Cs3Ti8O16 (space group Cm)
functional: r2SCAN
V/N: 16.3 Å^3/atom

triclinic CuWO4 (space group P-1)
functional: r2SCAN
V/N: 11.1 Å^3/atom
expt.: volume 11.10 Å³/atom (diffraction)

Ce3(PO4)4 (space group P-1)
functional: r²SCAN+U
V/N: 12.4 Å^3/atom

MnScSi (space group No. 189)
functional: r2SCAN
V/N: 16.5 Å^3/atom